Simulation summary

PBEsol run on Ta2TiWC2 [P3m1] finished: volume = 13.0 Å³ per atom
M06-SX run on AlAuSe2 [R-3m] finished: mean electron mass = 0.29 electron masses
optB88-vdW run on Pb3SnCa2Te6 [C2] (remark: doubtful: it includes the strain energy of another functional's geometry) finished: energy of formation = -0.84 eV per atom
HSE06 run on Ir5Mo [Cmmm], under an applied pressure of 8 GPa finished: volume = 13.9 Å³ per atom
v2-sregTM run on As2SSe2 [R-3m] finished: calculated band gap = 0.47 eV [observed: As2SSe2 (amorphous): optical gap = 1.62 eV (298 K, glass; edge at 15% transmission, 0.178 cm thick (absorption about 8 cm-1), optical transmission)]
HSE06 run on Al2Co3Mo3 [R32], under an applied pressure of 12 GPa finished: volume = 12.4 Å³ per atom
PBEsol run on MnCd3O4 [Pmmm], on the lattice of MgCd3O4 finished: density of states within about 0.2 eV of the Fermi level = 0.164 states/eV per atom, spin polarisation near the Fermi level = 82.12 %, largest spin moment on one atom = 4.181 μB
PBE0 run on indium oxide [C2/m], under uniaxial strain of -1.5% in the [100] direction finished: calculated smallest direct gap = 2.945 eV, energy relative to the unstrained cell = 0.827 meV/atom, uniaxial stress, positive in tension = -1.427 GPa [observed: unstrained In2O3 (cubic bixbyite, Ia-3): band gap = 2.9 eV]
optPBE-vdW run on Al3NiCuRu [P3m1] finished: density of states within about 0.2 eV of the Fermi level = 0.525 states/eV per atom
SevenNet-l3i5 (machine-learned potential) run on In3Ga3AlAs7 [R3m] finished: shear modulus (Hill average) = 26.07 GPa, Young's modulus (Hill average) = 67.40 GPa, elastic constant C11 = 92.14 GPa, elastic constant C12 = 36.16 GPa, elastic constant C13 = 33.41 GPa, elastic constant C33 = 97.56 GPa
PBEsol run on RhAsS [P213] finished: static permittivity = 23.2
HSE06 run on Zn4Cs4As3P [Imm2] finished: volume = 30.6 Å³ per atom